Computed values

[GGA-PBE] LaBi₃, (111) surface slab, ~9 Å thick, outermost Bi replaced by Sn: WF = 3.60 eV
[DFT-LDA] WC-type NbN, (112̄0) surface plane, film thickness 11.7 Å: WF = 4.32 eV [expt.: NbN (phase not stated): work function 3.92 eV]
[GGA-PBE] TiIn (P4/mmm, No. 123), (110) surface plane, film thickness 10.5 Å: WF = 4.08 eV
[DFT-LDA] body-centered cubic W, (110) surface plane, film thickness 4.5 Å: WF = 4.82 eV [expt.: work function 5.25 eV (bcc, single crystal, (110) face, field emission retarding potential)]
[GGA-PBEsol] AuCu3-type YSn₃ (Pm3̄m, No. 221), (111) surface plane, film thickness 10.7 Å: WF = 3.94 eV
[GGA-PBEsol] Nb2C (P-3m1), (11-20) surface, 7.8 Å film: WF = 3.51 eV
[GGA-PBEsol] ordered Zr₀.₅Ti₀.₅Si₂ (Amm2, No. 38), (010) surface plane, film thickness 5.4 Å: WF = 4.18 eV
[r²SCAN] ordered PtS₀.₅SeTe₀.₅ (Cm, No. 8), (010) surface plane, film thickness 5.7 Å: WF = 5.34 eV
[optB88-vdW] C49 TiSi2 (Cmcm), (001) surface, 8.8 Å film: WF = 4.71 eV [expt.: TiSi2 (Fddd): work function 3.95 eV]
[DFT-LDA] Ga2SbAs (P4mm), sheet, 3 layers (remark: doubtful): WF = 5.22 eV
[GGA-PBEsol] TiSSe, neutral vacant Ti site in a sheet, 36-atom supercell (remark: doubtful): WF = 5.88 eV
[DFT-LDA] Mn₂SbPSe₆ (R3, No. 146), two-dimensional crystal, 1L nanosheet: WF = 5.17 eV
[DFT-LDA] WPtNi (Imm2), (100) surface, 6.8 Å film: WF = 5.15 eV
[r2SCAN+rVV10] TaSe₂ (P6₃/mmc, No. 194), two-dimensional crystal, 2-layer: WF = 5.57 eV [expt.: TaSe2 (P63/mmc): work function 5.5 eV (film, 4 layers, in-situ ultraviolet photoemission)]
[GGA-PBEsol] B₂NP (R3m, No. 160), (112̄0) surface plane, film thickness 4.3 Å: WF = 5.50 eV
[DFT-LDA] Ni₂SbTe₂ (P6₃/mmc, No. 194), two-dimensional crystal, 1L nanosheet: WF = 4.79 eV
[GGA-PBEsol] TiNb2CN2 (Imm2), (010) surface, 6.5 Å film: WF = 3.15 eV
[GGA-PBEsol] RhCo, (100) surface slab, ~8 Å slab cut parallel to {0001} of the hexagonal parent structure, with Ni occupying the outermost Co sites: WF = 5.20 eV
[PBE+D3(BJ)] 1T-NbS2 (P-3m1), sheet, 2 layers: WF = 5.38 eV
[GGA-PBEsol] NaMoO₂ (R3̄m, No. 166), (112̄0) surface plane, film thickness 4.2 Å: WF = 2.46 eV
[rev-vdW-DF2] YAuPb (F-43m), (110) surface, 11.9 Å film: WF = 4.14 eV
[GGA-PBE] CoNiSi₄ (P4/mmm, No. 123), (101) surface plane, film thickness 9.2 Å: WF = 5.09 eV
[WC] PdNiGe (P4/nmm, No. 129), (001) surface plane, film thickness 18.9 Å: WF = 4.30 eV
[GGA-PBE] PtCoOSe (R3m, No. 160), (112̄0) surface plane, film thickness 7.9 Å: WF = 4.94 eV